Calculated properties

Bi$_{3}$Te$_{2}$Se in P3m1, neutral antisite bismuth on the selenium sublattice (3-fold site), 36-atom cell, from the pure elements | PBE+D4 (remark: doubtful: it includes the strain energy of another functional's geometry) | defect formation energy: 0.91 eV
B2 AuZn in Pm-3m, neutral Zn vacancy, 32-atom cell, Zn-rich | PBEsol | defect formation energy: 0.71 eV
Cu₂CeGe₂ in No. 139, (100) face, 8.2-Å-thick slab | PBEsol | net magnetic moment μ: 0.15 μ_B/atom
NiSi (nickel monosilicide) in Pmmn, (010) surface, 14.6 Å film | BLYP | density of states within about 0.2 eV of the Fermi energy: 0.328 states/eV per atom
NiCuO4 in Imma, (110) surface, 6.0 Å film | PBEsol | workfunction: 6.67 eV
Ge2Sn5Si in R3m | PBEsol | density of states within about 0.4 eV of the Fermi energy: 0.100 states/eV per atom
(010)-oriented BaNCSCl surface in P2$_{1}$/m, 7.0 Å film | PBE | surface energy per unit area: 0.26 J/m^2
Ti2GeSi3 in C222, neutral Ge-on-Ti antisite (site 1 of 3), 24-atom cell | r2SCAN | density of states within about 0.4 eV of the Fermi energy: 0.362 states/eV per atom
Ni4GeSi3 in Amm2, Al substituting for Si (6-fold site), 16.7% Al | r2SCAN | density of states within about 0.4 eV of the Fermi energy: 0.216 states/eV per atom
(010)-oriented ordered GeS$_{0.2}$Se$_{0.4}$Te$_{0.4}$ surface in Cm, 6.0 Å film | PBEsol (remark: doubtful: the cell's symmetry or starting geometry may have kept it from a lower structure) | average nearest-neighbor distance ⟨d$_{NN}$⟩: 2.515 Å | vertical distance between the film's topmost and bottommost nuclei: 4.069 Å | closest atom–atom distance: 2.230 Å
(10$\bar{1}$0)-oriented PdMnGe surface in P$\bar{6}$2m, 10.2 Å film | r2SCAN (remark: doubtful: it includes the strain energy of another functional's geometry) | surface energy per unit area: 1.29 J/m^2
β-V2O5 in P21/m, sheet, 2 layers | PBE+D3(BJ) | conduction-band effective mass: 0.71 m₀
ordered Hf$_{0.5}$Zr$_{0.25}$Ti$_{0.25}$S$_{2}$ in P2/m, 2D sheet, 3 layers | r2SCAN+D3(BJ) | average nearest-neighbor distance ⟨d$_{NN}$⟩: 2.496 Å | height difference Δz between the highest and lowest atoms: 14.64 Å | avg. interlayer spacing: 5.843 Å
Sn$_{8}$PdPt in C222 | PET-OMat-S (machine-learned potential) | min. optical phonon freq. at Γ (imag. as negative): 46.11 cm⁻¹
TiTa3Mo4 in Cmm2 | MACE-MPA-0 (machine-learned potential) | bulk elastic modulus: 227 GPa
(11$\bar{2}$0)-oriented hcp rhenium surface in P6$_{3}$/mmc, 5.5 Å film | PBE | average nearest-neighbor distance ⟨d$_{NN}$⟩: 2.572 Å | vertical distance between the film's topmost and bottommost nuclei: 3.808 Å | closest atom–atom distance: 2.572 Å
Co$_{9}$S$_{8}$ (nonacobalt octasulfide) in I4/mmm, phosphorus substitutional on sulfur (4-fold site), 1 in 16 | LDA (remark: doubtful: it includes the strain energy of another functional's geometry) | substitution energy: 0.74 eV
hcp Ru in P63/mmc, (11-20) surface, 8.2 Å film | PBE | surface energy per unit area: 3.38 J/m^2
WNbS$_{2}$Se$_{2}$ in P3m1 | PBE+D3(BJ) | a-axis lattice constant: 3.287 Å | unit-cell edge length c: 12.35 Å
(110)-oriented AlCuCoTi surface in P4mm, 9.9 Å film | RPBE | workfunction: 3.80 eV
BiSbSeTe$_{2}$ in R3m | HSE06 | calculated bandgap: 0.47 eV
(11$\bar{2}$0)-oriented ordered GaP$_{0.5}$As$_{0.25}$Sb$_{0.25}$ surface in R3m, 10.2 Å film | PBE+D3 | calculated bandgap: 0.70 eV
Y$_{2}$MgGe$_{2}$ in P4/mbm, neutral missing yttrium atom, 30-atom cell | PBEsol | mean outward displacement of first-shell atoms from the defect site: -0.028 Å | displacement d$_{max}$ of the most displaced host atom: 0.095 Å
Si (elemental silicon) | LDA | cell volume per atom: 19.8 Å^3/atom [experiment: volume 20.02 Å³/atom (300 K, diffraction)]